First-principles data

Sn4GeSeTe4 (space group R3m), (11-20) surface, 4.3 Å film | PBEsol | ionization energy: 4.5 eV
β-tellurium dioxide, nanosheet, 2 layers thick | revPBE+D3(BJ) | ionization energy: 5.8 eV
BiSbTe3 (space group P21/m), nanosheet, 2 layers thick | PBE+D3(BJ) | ionization energy: 4.8 eV
SnGe3 (space group R3m), (11-20) surface plane, hydrogen-terminated film, 4.2 Å thick | LDA | ionization energy: 4.7 eV
In4GaBi5 (space group I-4m2), (1 0 0) surface plane, thickness t = 9.6 Å | r²SCAN | ionization energy: 4.3 eV
indium nitride (space group F-43m), (1 1 0) surface plane, thickness t = 8.8 Å | PBE | ionization energy: 5.2 eV
GeSiN2O (space group P21), (0 0 1) surface plane, thickness t = 9.6 Å | revPBE | ionization energy: 6.2 eV
cesium hexafluorobismuthate, film with its surfaces parallel to the (11-20) planes, approximately 8 Å thick, with H on the outermost F sites | PBEsol | ionization energy: 8.2 eV
MgO (space group Fm-3m), (001) surface, 16.8 Å film | PBE+D3 | ionization energy: 5.1 eV; vs lab value: MgO (Fm-3m): ionisation energy = 6.7 eV (MIES)
WMoS3Se (space group Pm), nanosheet, 2 layers thick | PBE+D3(BJ) (remark: doubtful) | ionization energy: 5.6 eV
Cd2SeTe (space group R3m), (11-20) surface plane, thickness t = 4.5 Å | HSE06@PBE | ionization energy: 6.1 eV
GaAlS3 (space group C2/m), (0 0 1) surface plane, thickness t = 13.5 Å | PBEsol | ionization energy: 6.5 eV
GeSb2STe3 (space group R3m), sheet, 1 layer | r²SCAN (remark: doubtful) | ionization energy: 4.6 eV
GaAlAs2 (space group P3m1), (11-20) surface plane, thickness t = 16.0 Å | r²SCAN+D4 | ionization energy: 5.4 eV
zinc-blende GaAs (space group F-43m), (110) surface, 10.2 Å film | HSE06@PBE | ionization energy: 5.3 eV; vs lab value: ionisation energy = 5.47 eV (single crystal, (110) face, cleaved surface, photoelectric yield spectra)
CaMgS2 (space group R-3m), (11-20) surface, 7.7 Å film | PBEsol | ionization energy: 4.8 eV
BiSb3Se6, neutral Bi-on-Sb antisite (site 1 of 3) in a sheet, 20-atom cell | HSE03 | ionization energy: 5.8 eV
BeCdSSe (space group R3m), (11-20) surface plane, thickness t = 3.9 Å | PBE0@PBE | ionization energy: 7.3 eV
NaLaOSe (space group R3m), (11-20) surface plane, thickness t = 16.0 Å | r²SCAN | ionization energy: 4.1 eV
RbKBrI (space group P4/mmm), (110) surface, 10.6 Å film | HSE03 | ionization energy: 6.4 eV
hafnium titanate, film with its surfaces parallel to the (100) planes, thickness: approx. 12 Å, indexing: ordered cell, substitution: Te for outermost O | PBE | ionization energy: 5.1 eV
SiGe (space group P3m1), (11-20) surface plane, hydrogen-terminated film, 3.9 Å thick | HSE06@PBE | ionization energy: 5.4 eV
SiS2, sheet | PBE+D4 | ionization energy: 5.6 eV
Hf3S5Se (space group R3), sheet, 2 layers | LDA | ionization energy: 6.4 eV
ZnO, (10-10) film, about 11 Å thick, with Cd for the outermost Zn | PBE0@PBE | ionization energy: 6.9 eV
AlBN2 (space group P3m1), (11-20) surface, 10.0 Å film | HSE06@PBE | ionization energy: 5.9 eV
wurtzite aluminum nitride, (10-10) surface plane, thickness t = 13.5 Å | LAK | ionization energy: 5.9 eV; vs lab value: AlN (P63mc): ionisation energy = 9.5 eV (air-exposed epitaxial film, unchanged after sputter and anneal, synchrotron ARUPS)
bismuth disulfide (space group C2/m), (0 0 1) surface plane, thickness t = 22.0 Å | PBE | ionization energy: 5.1 eV
xenotime YPO4 (space group I41/amd), (110) surface, 7.3 Å film | r²SCAN | ionization energy: 7.6 eV
titanium dioxide(B), (0 0 1) surface plane, thickness t = 12.5 Å | PBEsol | ionization energy: 7.0 eV; vs lab value: TiO2 (P42/mnm): ionisation energy = 7.36 eV (single crystal, (001) face, photoelectron spectroscopy)
zinc silicon nitride (space group R3m), (11-20) surface plane, thickness t = 6.1 Å | PBE | ionization energy: 5.6 eV
ScAgP2S6 (space group P-31c), nanosheet, 2 layers thick | PBE+D3(BJ) | ionization energy: 6.1 eV